Computed values

At the MS0 level, a Pb dopant on an Al site in AlZr6C4 in P2_1/m (1 in 4) shows an electronic density of states near the Fermi level (within about 0.4 eV) of 0.329 states/eV per atom.

At the HSE12s level, the (100) surface of TiFe2Al5 in I4/mmm (7.8 Å film) (remark: doubtful: it includes the strain energy of another functional's geometry) shows a specific surface energy of 1.55 J/m2.

According to AM05, NbTiC in R3m has an electronic density of states near the Fermi level (within about 0.2 eV) of 0.744 states/eV per atom and an average vF of 3.281 10⁵ m/s.

At the DFT-r2SCAN level, the (100) Mo6Ti surface in Fmmm (4.7 Å film) shows a mean nearest-neighbor separation of 2.506 angstrom, an extent of the slab's atomic coordinates along the surface normal of 3.062 angstrom and a minimum nearest-neighbour distance of 2.431 angstrom.

At the PET-MAD-S 1.6 (machine-learned potential) level, a neutral Mg self-interstitial in In8Mg4Ba in C2/m (26-atom cell, from the pure elements) shows a ΔEf of 1.04 eV.

According to r²SCAN+rVV10, VK2FCl4 in P4/mmm has an electronic density of states near the Fermi level (within about 0.4 eV) of 0.327 states/eV per atom, a spin polarisation of the electronic states near the Fermi level of 100 % and a maximum local spin moment of 1.625 μB.

At the PET-OMat-S (machine-learned potential) level, Ga2NiRhSr in I-4m2 shows a second-order elastic constant C44 of 41.74 GPa, a νH of 0.296, a polycrystalline longitudinal elastic wave velocity vl of 4.082 km s⁻¹, a speed of sound (shear waves, polycrystal) of 2.196 km s⁻¹ and a Debye characteristic temperature from elastic data of 273.2 K.

At the DFT (LDA) level, SnSi5 in Cmc2_1 shows an electronic density of states near the Fermi level (within about 0.4 eV) of 0.068 states/eV per atom.

According to SevenNet-l3i5 (machine-learned potential), a Bi dopant on a Sn site in stannite SnHgCu2Se4 (1 in 5) has a ΔE_sub of 0.54 eV.

According to optB88-vdW, a Rh dopant on a Zr site in TiZrSe4 in P2/m (1 in 4) (remark: doubtful: it includes the strain energy of another functional's geometry) has a ΔE_sub of 3.36 eV.

At the rMS-RPBEl level, the (0001) rhodium surface in R-3m (13.1 Å film) shows an electronic density of states near the Fermi level (within about 0.2 eV) of 1.617 states/eV per atom.

According to DFT-HSE06, a Fe dopant on a Mn site (site 1 of 2) in MnZnSiO5 in P-1 (1 in 4) (remark: not the ground state) has a theoretical widest band gap in the vicinity of the Fermi level of 2.464 eV, a theoretical E_LUMO − E_HOMO of 2.464 eV, a total spin magnetic moment of the cell of 13 μB and a maximum local spin moment of 3.362 μB.

At the DFT-r2SCAN level, TlCs2As in Amm2 shows a cell volume per atom of 44.5 Å3/atom.

At the SOGGA level, an In dopant on a Zn site in ZnRh9W2 in P4/mmm (1 in 4) (remark: doubtful: it includes the strain energy of another functional's geometry) shows a ΔE_sub of -0.21 eV.

According to DD-RSH-CAM+SOC, K2Na2SeTe in P4mm has a theoretical widest band gap in the vicinity of the Fermi level of 3.377 eV and a theoretical E_LUMO − E_HOMO of 3.377 eV.

At the DFT-HSE06 level, rhombohedral CrCl3 in R-3 shows a theoretical widest band gap in the vicinity of the Fermi level of 3.879 eV, a theoretical E_LUMO − E_HOMO of 3.879 eV and a maximum local spin moment of 2.769 μB. Experiment gives CrCl3 (R-3) an optical gap of 1.76 eV (single crystal, low-temperature absorbance) and an ordered moment of 2.86 μB (single crystal, for Cr, 5.5 K, single-crystal neutron diffraction).

At the DFT (LDA) level, the (100) silver thioarsenate surface in I-42m (8.4 Å film) shows an electron affinity (EA) of 4.76 eV.

According to optB86b-vdW, the (100) InNbTa surface in I4mm (8.7 Å film) has a work function Φ of 3.96 eV.

At the DFT (LDA) level, the (001) GaNbF6 surface in Fm-3m (13.4 Å film) (remark: doubtful: it includes the strain energy of another functional's geometry) shows a specific surface energy of 0.07 J/m2.

According to PET-OMat-S (machine-learned potential), Sn2Ag8Mg in C2/m has a cell volume per atom of 19.2 Å3/atom.

At the r²SCAN+rVV10 level, AlMo6Ti2 in C2/m (remark: doubtful: it includes the strain energy of another functional's geometry) shows a ΔHf of -0.13 eV atom⁻¹.

According to DFT-PBEsol, the (10-10) surface of NbAu2 in P6/mmm (4.0 Å film) has a specific surface energy of 1.98 J/m2.

At the r²SCAN+D3(BJ)-ATM level, the (001) surface of Sc4In2O in I4/mmm (22.6 Å film) shows an electronic density of states near the Fermi level (within about 0.2 eV) of 0.469 states/eV per atom.

At the DFT-r2SCAN level, RhIr in Pmmn shows a cell volume per atom of 13.9 Å3/atom.